Q: What does PBE+D3(BJ) give for Sb2Te3 (R-3m)?
A: The lattice parameter a is 4.273 angstrom, the c-axis lattice parameter is 29.81 angstrom, the crystallographic density D_x is 6.618 g/cc and the average nearest-neighbor distance is 3.035 angstrom.
Experiment gives it a = 4.264, c = 30.458 Å (trigonal, quintuple-layer structure) and a density of 6.5 g/cm³ (rhombohedral).

Task: estimate the PET-MAD-S 1.6 (machine-learned potential) result for Al2TaNbO8 (Cm, #8) (ε_biax = +3.6% in the (001) plane).
Answer: volume 12.4 Å³/atom

Task: estimate the PBEsol result for FeAl6 (Cmcm, #63).
Answer: lattice parameter a 7.376 angstrom, b 6.425 angstrom, c-axis lattice parameter 8.717 angstrom, crystallographic density D_x 3.501 g/cc and average nearest-neighbor distance 2.478 angstrom
As measured, it has a = 7.437 Å (diffraction, on the paper's own axes) and a density of 3.45 g/cm³ (orthorhombic).

Task: estimate the vdW-DF2 result for CdI2-type MgI2 (biaxially strained by +2.4% in the (0001) plane, cell otherwise fixed).
Answer: CBM effective mass 0.26 mₑ

Q: What does LDA give for CsTlBr3 (Pm-3m, #221)?
A: The electronic DOS in a window of about ±0.2 eV centered on the Fermi energy is 0.247 states/eV per atom.

Q: What does PBEsol give for CoSb6S2 (P-62m, #189)?
A: The electronic DOS g(E_F) is 0.752 states/eV per atom.

Task: estimate the PBE result for alpha-cristobalite SiO2 (P41212, #92) (-1.5% uniaxial deformation along [001]).
Answer: lowest q = 0 optical phonon frequency ν_opt (minus sign if imaginary) 55.69 cm^-1

Task: estimate the PBE+D3(BJ) result for In4Se3S (P3m1, #156) (ε_biax = -2% in the (0001) plane).
Answer: volume 27.9 Å³/atom